## (10-10)-oriented C3 Ta1 Zr2 surface (space group P-3m1, #164), 5.6 Å film
r²SCAN results
density of states within about 0.2 eV of the Fermi level: 0.318 states/eV per atom

## (100)-oriented Al4 Ga1 Sb5 surface (space group Imm2, #44), 8.7 Å film
r²SCAN results
surface energy: 0.64 J/m²

## Ni2GeSi (space group Pmn21), (100) surface, 10.2 Å film
GGA-PBE results
work function: 4.67 eV

## Ge1 Si2 (space group P3m1, #156), neutral silicon vacancy defect (Vac(Si)) (site 8 of 8), 36-atom cell, Ge-rich
DFT-LDA results
formation energy: 3.28 eV

## (100)-oriented Mg1 O2 Zn1 surface (space group Pmn21, #31), 8.3 Å film
GGA-PBE results
electron affinity: 3.63 eV

## Co2 Fe2 Ni2 Pd1 Pt1 (space group R3m, #160)
GGA-PBE results
net magnetic moment: 1.39 μB per atom

## hexagonal diamond Sn (space group P63/mmc, #194)
DFT-LDA results
remark: doubtful
density of states within about 0.2 eV of the Fermi level: 0.071 states/eV per atom

## PtSeTe (space group P3m1), Rh substituting for Pt, 1 in 9
PET-OMat-S (machine-learned potential) results
remark: doubtful: it includes the strain energy of another functional's geometry
substitution energy: -0.09 eV

## H1 O2 Sc1 (space group Cmc21, #36), atomically thin sheet, 1 layer
optB88-vdW results
ionization potential: 5.45 eV

## villiaumite (NaF), substitutional lead on the sodium site (Pb(Na)), 1 in 16
mBJ results
net spin moment of the cell: 1 μB
largest spin moment on one atom: 0.403 μB

## Sb2SeTe2 (space group Pm), (010) surface, 14.7 Å film
rSCAN results
remark: doubtful: it includes the strain energy of another functional's geometry
surface energy: 0.31 J/m²

## (010)-oriented Ge1 O4 Ti1 surface (space group Cmmm, #65), 13.0 Å film
GGA-PBE results
electron affinity: 6.32 eV

## (11-20)-oriented Mg1 Se2 Zn1 surface (space group P3m1, #156), 4.1 Å film
HSE06@PBE results
computed band gap: 3.87 eV

## InGa5N6 (space group R3), Ni substituting for Ga (site 3 of 3), 1 in 10
MACE-MPA-0 (machine-learned potential) results
substitution energy: 3.37 eV

## La1 O3 Y1, film with its surfaces parallel to the (010) planes, about 8 Å thick (on the ordered crystal's own axes), with Sc for the outermost La
r²SCAN results
ionization potential: 5.08 eV

## (110)-oriented bcc In surface, 5.4 Å film
RPBE results
remark: doubtful
density of states within about 0.2 eV of the Fermi level: 0.699 states/eV per atom

## Al9 Ba1 Fe2 (space group P6/mmm, #191), substitutional cobalt on the iron site (Co(Fe)), 1 in 4
GGA-PBEsol results
substitution energy: -0.61 eV

## cubic Laves phase Au2Bi, neutral gold vacancy defect (Vac(Au)), 24-atom cell, Bi-rich
r²SCAN results
remark: doubtful
formation energy: 0.61 eV

## (11-20)-oriented WZ AlAs surface, 10.1 Å film
HSE results
ionization potential: 5.91 eV
expt.: AlAs (F-43m): ionisation energy = 6 eV

## zinc-blende GaN (space group F-43m), (110) surface, 6.4 Å film
HSE06@PBE results
ionization potential: 6.69 eV
expt.: GaN (P63mc): ionisation energy = 7.5 eV (p-type; sum of electron affinity and band gap)

## (11-20)-oriented Ca2 F1 N1 surface (space group R-3m, #166), 3.5 Å film
GGA-PBE results
surface energy: 0.92 J/m²

## (11-20)-oriented Ge2 Pb1 Si1 surface (space group P3m1, #156), 6.3 Å film
MACE-MPA-0 (machine-learned potential) results
surface energy: 0.60 J/m²

## Ga1 Hg1 In1 Te4 (space group I-4, #82)
r²SCAN results
computed band gap: 0.86 eV

## Ta3WN4 (space group P-6m2), O substituting for N (next to 3 Ta and 3 W), 6.25% O
GGA-PBE results
density of states within about 0.4 eV of the Fermi level: 0.263 states/eV per atom

## (010)-oriented Hf1 N2 Ti3 surface (space group Amm2, #38), 6.9 Å film
r²SCAN results
mean distance to the nearest neighbour: 2.063 Å
distance between the film's outermost nuclei: 6.034 Å
shortest distance between two atoms: 1.989 Å

## Ga1 In1 Se1 Te1 (space group Cm, #8)
DFT-LDA results
formation energy: -0.34 eV per atom

## L21 TiFe2Sn, neutral tin vacancy defect (Vac(Sn)), 32-atom cell
rSCAN results
density of states within about 0.4 eV of the Fermi level: 0.596 states/eV per atom
spin polarisation near the Fermi level: -22.41 %
net spin moment of the cell: 28.75 μB
largest spin moment on one atom: 2.654 μB

## Al3 As4 Ga1 (space group P-43m, #215)
B3LYP results
computed band gap: 2.38 eV
expt.: Ga0.25Al0.75As (alloy, F-43m): band gap = 2.0 eV (300 K, indirect, Schottky barrier photoresponse)

## rutile-type SiO2
RPBE results
computed smallest direct gap: 4.896 eV
expt.: optical gap = 8.75 eV (single crystal, 290 K, optical absorption threshold)

## NbW2Si6 (space group Fmmm), (001) surface, 6.8 Å film
GGA-PBEsol results
density of states within about 0.2 eV of the Fermi level: 0.638 states/eV per atom

## Al2 Ru1 (space group I4/mmm, #139), neutral hydrogen interstitial (H(i)), 27-atom cell, Al-rich
GGA-PBE results
remark: doubtful: it includes the strain energy of another functional's geometry
formation energy: 1.03 eV

## Sc3In2N5 (space group C2/m), (100) surface, 9.3 Å film
GGA-PBEsol results
electron affinity: 3.56 eV